First-principles data

DFT-PBE predicts that the Heusler Ni2MnGe (110) surface (space group Fm-3m) (4.1 Å thick film) has a magnetic moment per atom of 1.18 μ_B/atom.
DFT-PBE gives the (11-20) surface of MnMoN2 (space group P63/mmc) (4.2 Å film) a magnetic moment per atom of 0.41 μ_B/atom.
DFT-PBE gives VTaTe4Se4 (space group P2) a magnetic moment per atom of 0.05 μ_B/atom.
DFT-PBEsol predicts that the (110) surface of MnFePtGa (space group F-43m) (6.3 Å film) has a magnetic moment per atom of 1.57 μ_B/atom.
HSEsol predicts that a sheet of GeCr2SiSe6 (space group R3) (2 layers) has a magnetic moment per atom of 0.60 μ_B/atom.
PW91 gives Zn3PrSi2 (space group P6/mmm) (remark: doubtful: the run may have ended in a false, metastable or unconverged electronic or spin state) a magnetic moment per atom of 0.44 μ_B/atom.
vdW-DF2 gives the (10-10) surface of MnSb (space group P63/mmc) (6.9 Å film) a magnetic moment per atom of 1.64 μ_B/atom.
DFT-PBEsol predicts that Pd5Fe (space group Cm) has a magnetic moment per atom of 0.80 μ_B/atom.
PW91 predicts that a (001) film of MnO (about 11 Å thick, with Co for the outermost Mn) has a magnetic moment per atom of 1.85 μ_B/atom.
DFT (LDA) gives FeNi (space group R-3m) a magnetic moment per atom of 1.54 μ_B/atom. Experiment gives Fe0.5Ni0.5 (alloy, Fm-3m) a saturation moment per atom of 1.65 μB (magnetisation).
DFT (LDA) gives the L12 Ni3Pt (111) surface (8.3 Å thick film) a magnetic moment per atom of 0.62 μ_B/atom.
DFT (LDA) gives a freestanding sheet of H2MnO2 a magnetic moment per atom of 1.00 μ_B/atom.